{"formula": "W₃MnB₈", "sg": "Fmmm", "xc": "DFT (PBEsol)", "remark": "not the ground state", "atomic volume [Å³ per atom]": 8}
{"formula": "Na₂Cs₂OAt₂", "sg": "I4/mmm", "xc": "SG4", "atomic volume [Å³ per atom]": 37}
{"formula": "In₂AuNb", "sg": "P4/mmm", "xc": "r2SCAN meta-GGA", "atomic volume [Å³ per atom]": 19}
{"formula": "Al₅CoLa", "sg": "P4/mmm", "xc": "HSE06 hybrid DFT", "atomic volume [Å³ per atom]": 18}
{"formula": "Ni₄Pt₂CoFe", "sg": "C222", "xc": "PET-OMat-S (machine-learned potential)", "atomic volume [Å³ per atom]": 12}
{"formula": "Ir₂GdSi₂", "sg": "I4/mmm", "case": "+1% (001) biaxial strain", "xc": "DFT (PBEsol)", "atomic volume [Å³ per atom]": 17}
{"formula": "ordered Mo₀.₇₅W₀.₂₅N", "sg": "P-6m2", "xc": "rMS-RPBEl", "atomic volume [Å³ per atom]": 10}
{"formula": "SrPtAs", "sg": "P-6m2", "xc": "r2SCAN meta-GGA", "atomic volume [Å³ per atom]": 24}
{"formula": "NaCs₂P", "sg": "P6₃/mmc", "xc": "AM05", "atomic volume [Å³ per atom]": 40}
{"formula": "ordered AlTe₀.₅Se₀.₅", "sg": "R3m", "xc": "PBEsol+D3", "atomic volume [Å³ per atom]": 27}
{"formula": "La₄As", "sg": "Pm-3m", "xc": "r2SCAN meta-GGA", "atomic volume [Å³ per atom]": 40}
{"formula": "Ga₃Pt₂PdZr₃Li₃", "sg": "Imm2", "xc": "PET-OMat-S+D3(BJ) (machine-learned potential)", "atomic volume [Å³ per atom]": 15}
{"formula": "AuAg₃Te₂", "sg": "R32", "xc": "DFT (PBEsol)", "atomic volume [Å³ per atom]": 28, "measured": "AuAg3Te2 (I4132): volume 23.37 Å³/atom (diffraction)"}
{"formula": "SnCdAsSb", "sg": "R3m", "case": "+1.5% [0001] uniaxial strain", "xc": "HSE12", "atomic volume [Å³ per atom]": 32}
{"formula": "Nb2TiSiC4", "sg": "P3m1", "xc": "r2SCAN meta-GGA", "atomic volume [Å³ per atom]": 13}
{"formula": "SbGaF₆", "sg": "R-3", "xc": "DFT (PBEsol)", "atomic volume [Å³ per atom]": 15}